Within GFN1-xTB (tight binding), NbMoS2Se2 (P3m1) (-3.6% biaxial strain in the (0001) plane) (remark: doubtful: it relaxed to a cell whose proportions differ from the given one's by over 8%) is found to have a N(E) within ~0.2 eV of E<sub>F</sub> of 0.716 states/eV per atom, a strain energy per atom of 22.11 meV per atom and a mean in-plane normal stress in the tension-positive convention of -5.883 GPa.
Within PBE, a 2D form of GeO<sub>2</sub> is found to have a theoretical minimum direct band gap of 3.187 eV.
SiSe<sub>2</sub> (#72) (ε<sub>biax</sub> = +1.5% in the (100) plane, all other strains zero) was studied in PBE+D3(BJ), where its strain energy per atom equals 1.987 meV per atom and its mean in-plane normal stress in the tension-positive convention equals 0.855 GPa.
Within GFN1-xTB (tight binding), ordered PbS<sub>0.2</sub>Te<sub>0.8</sub> (#139) ((001)-plane biaxial strain: +1.5%) is found to have a strain energy per atom of 10.16 meV per atom and a mean in-plane normal stress in the tension-positive convention of 3.695 GPa.
Within PBE0@PBE, AlGaO<sub>3</sub> (#161) (+0.8% strain applied along the [0001] axis) is found to have a theoretical electronic band gap of 6.4 eV. Experimentally, AlGaO3 (alloy, R-3c) has a band gap of 6.45 eV (film, XPS energy-loss onset).
Bi2Te3 (R-3m) (-0.75% biaxial strain in the (0001) plane) was studied in LDA (remark: doubtful: the gap is so narrow that the bands may be inverted), where its conduction-band effective mass equals 0.07 m₀. When unstrained Bi2Te3 (tetradymite, R-3m) is measured, the electron mass is 0.58 m_e (density-of-states).
AlZnLiF<sub>6</sub> (#149) was studied in PW91, where its ΔH<sub>f</sub> equals -3.1 eV per atom.
Within LDA, Al<sub>2</sub>B<sub>2</sub>N<sub>3</sub>Sb (#187) is found to have a N(E) within ~0.2 eV of E<sub>F</sub> of 0.458 states/eV per atom.